Computed values

With PET-OMAD-S+D3(BJ) (machine-learned potential), we obtain for Cd₅ZnS₄Se₂ [P3m1] (remark: without LO-TO splitting) a highest phonon wavenumber at q = 0 (without LO–TO splitting) of 326 cm^-1.

In the lab, unstrained SrO (cubic, Fm-3m) shows a density of 5.1 g/cm³ (298 K). Calculations on rock salt strontia [Fm3̄m] ((001)-plane biaxial strain: -1.6%) with r²SCAN yield a D_calc of 5.129 g/cm³, a nearest-neighbor distance averaged over all atoms of 2.539 angstrom, a d_min(O–first shell) of 2.539 angstrom, a first-shell O bond distance (max.) of 2.603 angstrom and an out-of-plane strain ε_⊥ for the (001) orientation of 0.884 %.

Calculations on CoZn3 [I4/mmm] (on the lattice of CoPt3) with DFT-LDA yield a magnetic moment per atom of 0.0 μB/atom.

With r2SCAN+rVV10, we obtain for PbCd₃SeTe₃ [Pmm2] an average electron effective mass of 0.27 m₀.

Calculations on TaIrCoNi [I-4m2] (on the lattice of TaIrPtNi) with r²SCAN yield an electronic DOS in a window of about ±0.2 eV centered on the Fermi energy of 0.827 states/eV per atom, an average band velocity magnitude at E_F of 2.657 10⁵ m/s, a spin polarization near the Fermi level of -47.76 % and a maximum local spin moment of 1.705 Bohr magnetons.

With WC, we obtain for Zn5S2Te3 [I-4m2] an average electron effective mass of 0.11 m₀.

In the lab, Li2ZnBr4 (Pnma) shows a volume of 24.79 Å³/atom (diffraction). Calculations on lithium tetrabromozincate (Li₂ZnBr₄) [I4̄] with HSE yield an average volume per atom of 28 Å³/atom.

Calculations on Al₄BAs₄Sb [R3m] with r²SCAN yield an average volume per atom of 22 Å³/atom.

Calculations on copper(I) aluminate (CuAlO₂) [C2/m] with HSE yield a calculated band gap of 3.5 eV.

With optB88-vdW, we obtain for LiGaGe [F4̄3m] (constrained to the LiAlGe lattice) a calculated band gap of 0.0 eV.

With r2SCAN+D3(BJ), we obtain for In₅NP₃As [Imm2] (-1% strain applied along the [100] axis) an average volume per atom of 23 Å³/atom.

Calculations on TiNiGa [P6̄2m] with SG4 yield an electronic DOS in a window of about ±0.4 eV centered on the Fermi energy of 0.630 states/eV per atom.